{"compound": "Bi3AsO4F4", "space_group": "P1", "method": "DFT (LDA)", "remark": "doubtful", "directionally averaged hole effective mass (harmonic mean) [mₑ]": 0.909}
{"compound": "wurtzstannite Cu2CdGeS4", "method": "hybrid DFT (HSE06)", "volume per atom [Å³/atom]": 20.1, "measured": "volume 19.85 Å³/atom (diffraction)"}
{"compound": "ZrPtGe2", "space_group": "P4/nmm", "method": "DFT-PBEsol", "D(E) averaged from about 0.2 eV below to about 0.2 eV above E_F [states/eV per atom]": 0.490, "Voigt–Reuss–Hill shear modulus [GPa]": 78.91, "VRH-averaged elastic modulus E [GPa]": 200.1, "c11 [GPa]": 228.0, "c12 [GPa]": 128.2, "c13 [GPa]": 94.34}
{"compound": "ordered AlSBr0.25Cl0.25I0.5", "space_group": "P1", "method": "r²SCAN+D3(BJ)-ATM", "directionally averaged hole effective mass (harmonic mean) [mₑ]": 0.732}